DFT results

crystal & space group & case & functional & remark & heat of formation [eV/atom] & measured \\
\hline
monoclinic InAu$_{3}$Ag$_{2}$ & C2 & - & mBEEF & - & -0.13 & - \\
monoclinic Sn$_{6}$H$_{18}$F$_{2}$N$_{2}$Pd & C2/m & - & r2SCAN+rVV10+SOC & - & -0.04 & - \\
tetragonal CrCa$_{2}$O$_{3}$Br & P4/nmm & - & DFT-LDA & not the ground state; doubtful: it includes the strain energy of another functional's geometry & -2.72 & - \\
YCoIn & C2/m & - & hybrid DFT (HSE06) & doubtful: it relaxed to a cell whose proportions differ from the given one's by over 8% & -0.14 & - \\
Ta4Ru2NiAl9 & P4mm & - & BEEF-vdW & - & -0.25 & - \\
orthorhombic Si$_{2}$CO$_{6}$ & C222 & - & DFT (PBEsol) & - & -2.18 & - \\
orthorhombic Zn$_{2}$BaSi & Pmmn & - & BEEF-vdW & - & -0.20 & - \\
trigonal AlGa$_{5}$As$_{4}$Sb$_{2}$ & P3m1 & - & DFT (r2SCAN) & - & -0.35 & - \\
rhombohedral C$_{3}$Ge$_{12}$Si & R3m & - & DFT (PBEsol) & - & 0.45 & - \\
tetragonal In$_{2}$AgSb & P4/mmm & - & DFT (r2SCAN) & - & 0.09 & - \\
hexagonal Ni$_{3}$Ta$_{4}$ & P6/mmm & - & DFT (PBEsol) & - & -0.23 & - \\
tetragonal Al$_{8}$Ru$_{2}$Ni$_{3}$Rh$_{3}$ & P4/mmm & P4/mmm ordered phase, 50% dissimilar pairs & DFT (r2SCAN) & - & -0.90 & - \\
monoclinic Ni$_{6}$FeCo$_{2}$ & C2/m & - & r2SCAN+rVV10 & doubtful: it includes the strain energy of another functional's geometry & -0.04 & - \\
tetragonal In$_{7}$NP$_{6}$ & I$\bar{4}$m2 & - & DFT (PBEsol) & - & -0.12 & - \\
orthorhombic In$_{2}$NiIr$_{2}$Ti$_{3}$Mg & Amm2 & - & r2SCAN+rVV10 & - & -0.50 & - \\
orthorhombic LuLaSi$_{2}$ & Amm2 & - & DFT-LDA & doubtful: it includes the strain energy of another functional's geometry & -0.73 & - \\
Rh2CuNiAl2 & Cmmm & - & DFT-LDA & doubtful: it includes the strain energy of another functional's geometry & -0.24 & - \\
hexagonal SnNaAs & P6$_{3}$mc & - & DFT (r2SCAN) & - & -0.42 & - \\
orthorhombic ZnLi$_{2}$GeS$_{2}$Se$_{2}$ & Fmm2 & - & DFT (PBEsol) & - & -0.81 & - \\
rhombohedral Al$_{2}$NAs & R$\bar{3}$m & - & r2SCAN+D4 & doubtful: it includes the strain energy of another functional's geometry & -0.24 & - \\
tetragonal InMg$_{5}$Ag$_{4}$ & P4/mmm & - & DFT (PBEsol) & - & -0.22 & - \\
tetragonal AlCuNiIr & P4mm & - & rev-vdW-DF2 & doubtful: it includes the strain energy of another functional's geometry & -0.18 & - \\
tetragonal ordered Hf$_{0.5}$Ti$_{0.5}$O$_{2}$ & P4/nmm & - & WC & doubtful: it includes the strain energy of another functional's geometry & -3.31 & HfTiO4 (orthorhombic alpha-PbO2 type, disordered, Pbcn): formation enthalpy = -2034 kJ/mol (powder, 298 K, oxide-melt solution calorimetry with tabulated oxide enthalpies) \\
tetragonal CoFeV$_{2}$ & P4/mmm & - & DFT-LDA & doubtful: it includes the strain energy of another functional's geometry & -0.11 & - \\